DFT results

HSEsol gives Zn2SiS4 (space group C2221) a calculated direct gap Eg^dir of 3.71 eV and a mass density of 3.34 g/cm^3.
DFT-HSE06 gives La3O14Si4Y (space group P1, triclinic) a calculated direct gap Eg^dir of 6.79 eV.
HSEsol gives Al11Ga4Li5N10O10 (space group Pmc21, orthorhombic) a calculated direct gap Eg^dir of 5.05 eV, a calculated Eg^SOC of 5.05 eV, a mass density of 3.69 g/cm^3 and an energy relative to competing phases of 53 meV per atom.
DFT-HSE06 predicts that Hf2Se6Zr (space group P-31m, trigonal) has a calculated direct gap Eg^dir of 1.98 eV and a calculated Eg^SOC of 0.94 eV.
As measured, LiNbO3 (R3c) has a smallest direct gap of 4.12 eV (optical absorption) and a band gap of 4.0 eV (approximate). DFT-HSE06 gives paraelectric LiNbO3 (space group R-3c) a calculated direct gap Eg^dir of 4.07 eV and a calculated Eg^SOC of 3.96 eV.
DFT-HSE06 predicts that HgTe4Zn3 (space group I-42m, tetragonal) has a calculated direct gap Eg^dir of 1.55 eV.
DFT-HSE06 predicts that B3O8Tc (space group P212121, orthorhombic) has a calculated direct gap Eg^dir of 3.96 eV.
DFT-HSE06 predicts that Al2GaLi3S10Si10Zn4 (space group C2/m, monoclinic) has a calculated direct gap Eg^dir of 1.18 eV.
In experiments on Ca2Sn (PbCl2 type, Pnma), the band gap is 0.9 eV. In experiments on Ca2Sn (Pnma), the band gap is 0.9 eV (298 K). DFT-HSE06 gives Ca2Sn (space group P-62m) a calculated direct gap Eg^dir of 0.45 eV and a calculated Eg^SOC of 0.29 eV.
DFT-HSE06 gives Ba4Sr4Y4Al3SiO17N2F (space group P1) a calculated direct gap Eg^dir of 4.24 eV and a calculated Eg^SOC of 4.24 eV.
DFT-HSE06 predicts that Ba3IrO6 (space group C2/m) has a calculated direct gap Eg^dir of 2.05 eV.
DFT-HSE06 gives hexagonal strontium nickelate a calculated direct gap Eg^dir of 3.20 eV.
DFT-HSE06 gives CdF6Si (space group R-3, rhombohedral) a calculated direct gap Eg^dir of 7.75 eV.
DFT-HSE06 gives Al2MnTe4 (space group I-42m, tetragonal) a calculated direct gap Eg^dir of 2.18 eV, a mass density of 4.59 g/cm^3 and an energy relative to competing phases of 14 meV per atom.
DFT-HSE06 gives Cs8O35TeTi12Zr4 (space group P1, triclinic) a calculated direct gap Eg^dir of 3.25 eV.
HSE06+D3 gives ZnAlAsS (space group R3m) a calculated direct gap Eg^dir of 2.34 eV, a calculated Eg^SOC of 2.24 eV, a mass density of 4.00 g/cm^3 and an energy relative to competing phases of 3 meV per atom.
DFT-HSE06 gives beta-YF3-type lutetium trifluoride a calculated direct gap Eg^dir of 10.04 eV.
HSEsol gives Ag2O5SiZr (space group Pnma, orthorhombic) a calculated direct gap Eg^dir of 2.82 eV, a mass density of 6.16 g/cm^3 and an energy relative to competing phases of 55 meV per atom.
DFT-HSE06 gives CaMg3S4 (space group R-3m, rhombohedral) a calculated direct gap Eg^dir of 4.53 eV.
DFT-HSE06 gives BaCuDySe3 (space group Cmcm, orthorhombic) (remark: 4f levels left out) a calculated direct gap Eg^dir of 2.03 eV and a calculated Eg^SOC of 1.67 eV.
DFT-PBEsol gives KNaSr4Si4P2N12 (space group P21) a calculated direct gap Eg^dir of 3.04 eV.
DFT-HSE06 predicts that La4O4S2Se (space group Amm2, orthorhombic) has a calculated direct gap Eg^dir of 3.17 eV.
HSE06+D3 predicts that Cd4SSe3 (space group Pmn21, orthorhombic) has a calculated direct gap Eg^dir of 1.78 eV, a calculated Eg^SOC of 1.67 eV, a mass density of 5.55 g/cm^3 and an energy relative to competing phases of 3 meV per atom.
DFT-HSE06 predicts that calcite-type gallium orthoborate (space group R-3c, rhombohedral) has a calculated direct gap Eg^dir of 6.26 eV.